compound  space group  system  functional  volume per atom [Å^3/atom]  experiment
Sc$_2$FeCoC$_2$  No. 132  -  r2SCAN  13.3  -
MnRhGe  No. 46  -  PBE  14.8  volume = 14.71 Å³/atom (diffraction)
HfNbRh$_4$B$_4$  No. 1  -  r2SCAN  11.6  -
ordered CoBr$_{1.5}$Cl$_{0.5}$  No. 156  -  r²SCAN+rVV10  24.5  -
Th$_3$Pd$_3$Sn$_2$Ge  No. 186  -  r2SCAN  23.6  -
KMgSb  No. 129  -  PBE  32.5  volume = 31.65 Å³/atom (diffraction)
lithium nickel oxide  No. 5  -  r²SCAN+U  8.2  -
ordered LiSc$_2$In$_{0.5}$Al$_{0.5}$  No. 123  -  PBE  20.8  -
Na2Gd2HgO5  P21/m  -  r2SCAN  15.0  -
(H3O)NaH3IO6  R3  -  r²SCAN+rVV10  8.9  -
V$_7$O$_{15}$  No. 1  -  r²SCAN+U  14.3  -
Li$_2$FeO$_4$  No. 148  -  r²SCAN+U  12.3  -
MgSO4  I41/amd  -  r2SCAN  10.2  MgSO4 (Pnma): volume = 11.30 Å³/atom (4 K, diffraction)
Hg2OI  C2/c  -  r²SCAN+rVV10  25.2  volume = 25.21 Å³/atom (diffraction)
Zn$_2$SnSeS$_3$  No. 8  -  HSE06  23.4  -
TlScO2  R-3m  no spin  r²SCAN+rVV10  14.4  -